Simulation summary

| Crystal | Symmetry | System | measured | Theory | Remark | Result |
|---|---|---|---|---|---|---|
| Si3CSn2 | Cm, monoclinic | neutral Si vacancy (VSi) (site 3 of 3), 36-atom cell, from the pure elements | - | HSE06 hybrid DFT | doubtful: it includes the strain energy of another functional's geometry | defect formation enthalpy ΔH_f 3.42 eV |
| Ga7P2As4Sb | R3m, rhombohedral | Pb at the Ga position (PbGa) (site 3 of 7), 1 in 21 | - | HSE06 hybrid DFT | doubtful: the moment doesn't fit the electron count, so bands are partly filled on this k-mesh | theoretical largest eigenvalue gap in the neighborhood of the Fermi level 0.227 eV; theoretical E_LUMO − E_HOMO 0.000 eV; total spin moment m_s of the cell 0.500 Bohr magnetons; maximum site-projected spin moment 0.060 Bohr magnetons |
| CuC3NH4I | - | neutral H vacancy (VH) (site 4 of 4) in a sheet, 40-atom cell | - | r²SCAN+rVV10 | - | total spin moment m_s of the cell 1 Bohr magnetons; maximum site-projected spin moment 0.153 Bohr magnetons |
| Pt5Al3 | Pbam, orthorhombic | As at the Al position (AsAl) (next to 2 Al and 10 Pt), 1 in 12 | - | HSE06 hybrid DFT | - | density of states within about 0.4 eV of the Fermi energy 0.264 states/eV per atom |
| InPd4Sb3 | Imm2, orthorhombic | (100)-oriented surface, 8.1 Å film | - | r²SCAN+rVV10 | - | surface formation energy 1.15 J/m^2 |
| Ag5SnSe6 | C2/m | (010) surface, 11.6 Å film | - | DFT-LDA | doubtful: it includes the strain energy of another functional's geometry | surface formation energy 0.64 J/m^2 |
| Co5NiSe8 | I-4m2, tetragonal | - | - | DFT-LDA | - | density of states within about 0.4 eV of the Fermi energy 0.665 states/eV per atom |
| CoNi | - | film, in (001) orientation,, about 8 Å thick ({10-11} on the underlying hexagonal axes) | - | vdW-DF | - | theoretical band gap 0.00 eV |
| RbK2SbBr6 | R3 | neutral K vacancy (site 1 of 2), 40-atom cell | - | r²SCANh | - | total spin moment m_s of the cell 1 Bohr magnetons |
| LaPtGe2 | Cmcm, orthorhombic | - | - | r²SCAN+SOC | - | cell volume per atom 21.1 Å3/atom |
| Co5CuAl6 | Cmmm, orthorhombic | (010)-oriented surface, 18.2 Å film | - | vdW-DF2 | - | density of states within about 0.2 eV of the Fermi energy 0.554 states/eV per atom; degree of spin polarisation around E_F 5.63 %; maximum site-projected spin moment 0.166 Bohr magnetons |
| MgCuP | P63mc | (10-10) surface, 13.7 Å film | - | r2SCAN meta-GGA | - | average nearest-neighbor distance ⟨d_NN⟩ 2.404 angstrom; slab thickness between the outermost nuclei 12.54 angstrom; minimum nearest-neighbour distance 2.232 angstrom |
| ordered Hf0.375Zr0.625N | P3m1, trigonal | Ta at the Zr position (TaZr) (site 2 of 5), 20% Ta | - | DFT (PBEsol) | - | density of states within about 0.4 eV of the Fermi energy 0.268 states/eV per atom |
| HfSnO4 | Pmmm, orthorhombic | - | - | r²SCANh | - | theoretical largest eigenvalue gap in the neighborhood of the Fermi level 3.636 eV; theoretical E_LUMO − E_HOMO 3.636 eV |
| TaPtS2Se2 | - | Cl substituting for Se (next to 2 Pt and 1 Ta) in a sheet, 25% Cl | - | SOGGA | doubtful | workfunction 5.16 eV |
| A-type yttrium oxide | - | W at the Y position (WY), 1 in 18 | undoped Y2O3 (bixbyite, Ia-3): band gap 5.5 eV | HSE06 hybrid DFT | doubtful | theoretical largest eigenvalue gap in the neighborhood of the Fermi level 2.953 eV |